crystal & space group & case & method & remark & result & measured \\
\hline
SrGdSiN$_3$ & Cmce & - & HSE06 hybrid DFT & - & calculated energy gap 3.06 eV & - \\
Zn$_4$(NH$_2$)$_2$ClF$_5$ & Pm & - & r2SCAN meta-GGA & - & calculated density 3.47 g/cm³; energy above the convex hull of competing phases 35 meV per atom; cohesive energy of the solid 3.41 eV atom⁻¹ & - \\
Cs$_6$Cu$_{12}$ScTi$_2$Mo$_2$ReTe$_8$Se$_{12}$S$_4$ & Pm & neutral Cu vacancy, Cu-rich conditions & r2SCAN meta-GGA & - & formation energy E$_f$ 0.65 eV & - \\
Ta2ReZn & Fm-3m & (311) surface & DFT (PBEsol) & - & electron work function 4.56 eV & - \\
Ba3Pd(PF6)8 & Amm2 & - & HSE06+D3 & - & net spin moment 0.00 Bohr magnetons per atom & - \\
Pb$_{16}$PdZr$_4$Ti$_{11}$O$_{48}$ & I4mm & - & r2SCANh & - & calculated energy gap 2.29 eV & - \\
BeB12H12 & C2/c & - & HSEsol & - & calculated E$_g$^dir 7.03 eV; calculated density 0.89 g/cm³; energy above the convex hull of competing phases -101 meV per atom & - \\
Ti$_7$Sn$_{16}$TeO$_{48}$ & Cmmm & - & HSE06 hybrid DFT & - & calculated fundamental gap including spin–orbit effects 1.89 eV; calculated density 6.22 g/cm³; energy above the convex hull of competing phases 57 meV per atom & - \\
Sc$_2$Os & I4/mmm & - & r2SCAN, Reuss's bound at 300 K & - & r2SCAN Reuss-averaged bulk modulus at room temperature 69.0 GPa & - \\
NiTi$_{11}$O$_{24}$ & Pmma & - & r2SCAN meta-GGA & - & cell volume per atom 10.3 Å3/atom & - \\
Co$_{16}$Si$_{15}$P & R3 & - & r2SCAN meta-GGA & - & shear modulus 129 GPa; tensile modulus 329 GPa & - \\
La$_3$YO$_5$Te & P3m1 & - & r2SCAN meta-GGA & - & enthalpy of formation -3.43 eV atom⁻¹ & - \\
Sc2CoAs & Pmmn & - & r2SCAN meta-GGA & - & calculated density 4.84 g/cm³; energy above the convex hull of competing phases 113 meV per atom; cohesive energy of the solid 4.74 eV atom⁻¹; N(E$_F$) 0.34 per eV per atom & - \\
Rh$_5$In$_6$ & Immm & - & r2SCAN meta-GGA & - & net spin moment 0.00 Bohr magnetons per atom & - \\
hexagonal GeO$_2$ & - & - & DFT-LDA & - & calculated density 4.48 g/cm³; energy above the convex hull of competing phases 143 meV per atom & density = 4.228 g/cm³ (hexagonal, α-quartz type) \\
CrTa$_2$O$_8$ (100) surface & Pnma & NSP calculation & r2SCAN meta-GGA & - & valence band maximum below the vacuum level 7.82 eV & - \\
Ti$_3$C (10$\bar{1}$3) surface & P$\bar{3}$m1 & - & DFT (PBEsol) & - & E$_{surf}$ 2.22 J/m^2 & - \\
Sc$_2$Mo$_3$N$_6$ & P6$_3$/mcm & - & r2SCAN meta-GGA & - & calculated energy gap 0.23 eV & - \\
Na$_2$Ba$_4$C$_{12}$H$_7$ (0001) surface & P$\bar{3}$m1 & - & r2SCAN+rVV10 & - & E$_{surf}$ 0.31 J/m^2 & - \\
Cr$_3$Se$_4$ & Fd$\bar{3}$m & - & r2SCAN meta-GGA & - & bulk elastic modulus 76 GPa & - \\
SrAgSF & P4/nmm & - & r2SCAN+rVV10 & - & bulk elastic modulus 69 GPa & - \\
ordered Hg$_{0.75}$Cd$_{0.25}$S & I$\bar{4}$2m & - & derived from HSE06, and from the study of doping limits (r2SCAN+rVV10, against HSE06's band edges) & - & Fermi energy range ΔE$_F$ between the two doping limits 1.67 eV & - \\
CaIn$_2$S$_4$ & Cccm & - & r2SCAN meta-GGA & - & calculated density 3.86 g/cm³; energy above the convex hull of competing phases 41 meV per atom; cohesive energy of the solid 3.88 eV atom⁻¹ & CaIn2S4 (spinel, Fd-3m): density = 4.1 g/cm³ \\
orthorhombic LaScO$_3$ & Pnma & - & HSE06 hybrid DFT & - & calculated energy gap 5.86 eV & band gap = 6.0 eV (onset of optical conductivity) \\
CaIrZn (001) surface & Cmcm & - & r2SCAN meta-GGA & - & electron work function 3.64 eV & - \\
In4Al2O9 & Cmcm & - & r2SCAN meta-GGA & - & calculated density 6.25 g/cm³; energy above the convex hull of competing phases 31 meV per atom; cohesive energy of the solid 5.13 eV atom⁻¹ & - \\
Mg$_2$TiO$_4$ & P4$_1$22 & - & DFT (PBEsol) & - & shear modulus 72 GPa; tensile modulus 187 GPa & - \\
PdV2O6 & P-1 & - & r2SCAN+U+rVV10 & - & shear modulus 18 GPa; tensile modulus 45 GPa & - \\
LaInS$_2$ & P6$_3$/mmc & - & HSE06 hybrid DFT & - & calculated energy gap 1.95 eV & - \\
DyZnAsO & R$\bar{3}$m & - & HSE06 hybrid DFT & 4f levels left out & calculated E$_g$^dir 1.43 eV; calculated fundamental gap including spin–orbit effects 1.24 eV & - \\
SiTe2 & P21/c & - & HSE06 hybrid DFT & - & calculated energy gap 1.53 eV & - \\
Zr$_{37}$N$_{38}$ & R$\bar{3}$ & - & r2SCAN meta-GGA & - & cell volume per atom 12.2 Å3/atom & - \\